Simulation summary

* rhombohedral ordered Ti$_{0.5}$Zr$_{0.5}$O$_2$ [R$\bar{3}$m], at 5 GPa: GGA-PBEsol volume 9.8 Å³/atom
* monoclinic Ag1 Al1 S1 Se1 [Cc], +0.75% biaxial strain in the (010) plane: GGA-PBE reciprocal of the direction-averaged inverse hole effective mass 0.497 m_0, energy relative to the unstrained structure 0.694 meV/atom, average in-plane normal stress (+ tensile, − compressive) 0.667 GPa
* orthorhombic As1 In3 Sb2 [Imm2], -0.75% uniaxial strain along [100]: GGA-PBEsol calculated energy gap 0.00 eV
* Ti3Al5 [Pmmm], -1.5% biaxial strain in the (001) plane: GGA-PBE density of states N(E) averaged over approximately E$_F$ ± 0.2 eV 0.598 states/eV per atom, energy relative to the unstrained structure 5.378 meV/atom, average in-plane normal stress (+ tensile, − compressive) -3.426 GPa
* trigonal Ga1 In5 N6 [P3m1]: PET-OMat-S (machine-learned potential) formation energy from the elements -0.02 eV atom⁻¹
* trigonal Co1 I1 Ni1 Sb1 [P3m1]: GGA-PBEsol density of states N(E) averaged over approximately E$_F$ ± 0.2 eV 0.769 states/eV per atom, average v$_F$ 3.008 10⁵ m/s
* trigonal ordered Ge$_{0.5}$Si$_{0.5}$O$_2$ [P321], -1% uniaxial strain along [0001]: GGA-PBEsol volume 16.8 Å³/atom
* Ru2FeSn [Fm-3m]: AM05 formation energy from the elements 0.01 eV atom⁻¹
* cubic O3 Pb1 Ru1 [Pm$\bar{3}$m]: GGA-PBEsol calculated density 9.752 g cm⁻³, avg. NN distance r$_{NN}$ 2.127 Å, lattice parameter a 3.929 Å, avg. NN distance at the Pb site (12 neighbors) 2.778 Å
* monoclinic Ge2 O6 Sn1 [C2], +2.4% biaxial strain in the (001) plane: TPSS electron effective mass m* 0.43 m_0
* Sn [P63/mmc]: GFN1-xTB (tight binding) (remark: without LO-TO splitting) highest optical phonon frequency at Γ 221 cm^-1; vs measured: Sn (β-Sn, I41/amd): highest zone-centre phonon = 126.6 cm⁻¹ (Γ5 mode, zero-pressure value of fit to pressure data, Raman spectroscopy)
* monoclinic Ge3 Pb1 [C2/m]: GGA-PBE lowest zone-center optical phonon frequency (negative if imaginary) 27.81 cm^-1
* L12 MnZn3 [Pm-3m]: SevenNet-l3i5 (machine-learned potential) (remark: not the ground state) volume 14.0 Å³/atom; vs measured: volume = 14.38 Å³/atom (diffraction)
* orthorhombic ordered Sn$_{0.5}$Ge$_{0.5}$Te [Imma]: DFT-LDA volume 28.0 Å³/atom
* cubic O6 Sr2 Ti1 Zr1 [Fm$\bar{3}$m]: PBEsol0 calculated minimum direct energy gap 4.702 eV
* orthorhombic Bi2 Se3 [Pnma], -0.8% biaxial strain in the (010) plane: PBE+D3(BJ) calculated energy gap 0.82 eV; vs measured: unstrained Bi2 Se3 (phase not stated): band gap = 0.3 eV (bulk, approximate)
* monoclinic Fe1 Nb1 Se4 [P2/m], on the lattice of FeNbS4: rev-vdW-DF2 density of states N(E) averaged over approximately E$_F$ ± 0.2 eV 0.586 states/eV per atom, electron spin polarization in an energy window around E$_F$ -13.84 %, highest spin magnetic moment among all atomic sites 0.324 μ_B
* orthorhombic Li1 Nb1 O1 S1 [Pmm2]: GGA-PBE lattice parameter a 3.213 Å, lattice constant b 3.715 Å, c lattice constant 5.156 Å, calculated density 3.991 g cm⁻³, avg. NN distance r$_{NN}$ 2.080 Å
* tetragonal Cs1 K1 Se2 Zn1 [P$\bar{4}$m2]: GGA-PBEsol reciprocal of the direction-averaged inverse hole effective mass 1.042 m_0, G$_{VRH}$ 6.26 GPa, polycrystalline Young's modulus (Hill) 17.47 GPa, c$_{11}$ 30.71 GPa, c$_{12}$ 28.96 GPa
* rhombohedral C1 Hf2 N3 Zr2 [R$\bar{3}$m]: SCAN calculated energy gap 0.00 eV
* monoclinic C5 Ge3 Si8 [Pm]: GGA-PBEsol formation energy from the elements 0.34 eV atom⁻¹
* trigonal Cu2 Ga1 O4 Sc1 [P$\bar{3}$m1], -3% biaxial strain in the (0001) plane: HSE calculated energy gap 2.54 eV
* IrCoTiSi6 [P3m1], at 4.5 GPa: DFT-LDA density of states N(E) averaged over approximately E$_F$ ± 0.2 eV 0.385 states/eV per atom
* trigonal ordered AlSe$_{0.75}$S$_{0.25}$ [P3m1], -1.5% biaxial strain in the (0001) plane, other dimensions held: PBE+D3(BJ) avg. NN distance r$_{NN}$ 2.403 Å, shortest Se–neighbor distance in the first coordination shell 2.425 Å, longest Se–X distance (X = first-shell neighbor) 2.426 Å